We ran WC on the (10-10) surface of Na2MgPb (space group P63/mmc) (17.8 Å film) and found that its work function φ is 3.3 eV.

When the (100) orthorhombic ordered Hf0.5Ti0.5Si surface (space group Pmn21, #31) (slab thickness = 7.4 Å) is calculated with AM05, the work function φ is 3.7 eV.

We ran DFT-PBEsol on the (100) monoclinic ordered Ta0.5Nb0.5Ru surface (space group P2/m, #10) (slab thickness = 13.5 Å) and found that its work function φ is 4.5 eV.

We ran DFT-PBE on the (100) surface of TaWN2 (space group Imm2) (4.4 Å film) and found that its work function φ is 4.1 eV.

When the (010) monoclinic W6C5 surface (space group C2/m, #12) (slab thickness = 4.6 Å) is calculated with DFT-PBE, the work function φ is 4.9 eV.

When the (110) tetragonal TaAl surface (space group P4/mmm, #123) (slab thickness = 6.0 Å) is calculated with DFT-PBEsol, the work function φ is 4.2 eV.

When a (001) film of SrSnP (around 9 Å in thickness, indices relative to the ordered structure's axes, outermost Sn exchanged for Si) is calculated with HSEsol (remark: doubtful: this k-mesh is coarse for a metal), the work function φ is 4.8 eV.

As measured, C (monolayer graphene, P63/mmc) has a work function of 4.62 eV (monolayer, photoemission low kinetic energy cutoff). We ran r2SCAN+rVV10 on a sheet of graphite (C) (space group P63/mmc, #194) (4L) (remark: doubtful) and found that its work function φ is 4.4 eV.

We ran DFT-PBE on a (110) film of Ni (~9 Å thick, outermost Ni replaced by Co) and found that its work function φ is 4.4 eV.

We ran DFT-PBEsol on a (001) film of MnS (about 12 Å thick, with Ni for the outermost Mn) and found that its work function φ is 5.2 eV.

When the (001) HfGa2-type TiAl2 surface (slab thickness = 12.0 Å) is calculated with DFT (LDA), the work function φ is 4.5 eV.

In the lab, NbSe2 (P63/mmc) shows a work function of 5.9 eV. We ran DFT-PBEsol on a sheet of 3R-NbSe2 (space group R3m, #160) (3L) (remark: doubtful: the result may have an error that comes from the set-up or the analysis) and found that its work function φ is 5.6 eV.